{"compound": "β-Zn₃As₂O₆", "method": "r2SCAN meta-GGA", "bulk modulus B [GPa]": 33}
{"compound": "Zr₅C₄N", "space_group": "No. 71", "method": "r2SCAN meta-GGA", "DOS(E_F) [per eV per atom]": 0.16}
{"compound": "TlCO₃", "space_group": "No. 148", "method": "r2SCAN meta-GGA", "V_zz at the C nucleus [×10²¹ V/m²]": 2.84, "C-site field-gradient asymmetry parameter": 0.00, "V_zz at the O nucleus [×10²¹ V/m²]": 11.9, "O-site field-gradient asymmetry parameter": 0.98, "O quadrupolar coupling constant C_Q (absolute value) [MHz]": 7.38, "highest pure quadrupole resonance frequency of oxygen [MHz]": 1.96}
{"compound": "intermetallic Y₂RuPtAl₄", "space_group": "No. 38", "method": "r2SCAN meta-GGA", "electronic density of states N(E_F) with SO coupling [per eV per atom]": 0.54, "cohesive energy including spin-orbit coupling [eV per atom]": 5.07}
{"compound": "intermetallic TaFe₄Pd", "space_group": "No. 216", "method": "r2SCAN meta-GGA", "Ta 5d projected DOS at the Fermi level (states/eV per Ta atom)": 0.51, "Fe 3d projected DOS at the Fermi level (states/eV per Fe atom)": 0.24, "Pd 4d projected DOS at the Fermi level (states/eV per Pd atom)": 0.11}
{"compound": "intermetallic ScZrNiPt", "space_group": "No. 216", "method": "r2SCAN meta-GGA", "theoretical density [g/cc]": 9.41}
{"compound": "LiIn₃As₂Se₂", "space_group": "No. 115", "method": "r²SCAN+rVV10", "E_f [eV per atom]": -0.7}
{"compound": "strontium zinc germanide (SrZn₂Ge₂)", "space_group": "No. 12", "expt.": "SrZn2Ge2 (I4/mmm): band gap = 0 eV (metallic, no gap)", "method": "r2SCAN meta-GGA", "theoretical band-gap energy [eV]": 0.0}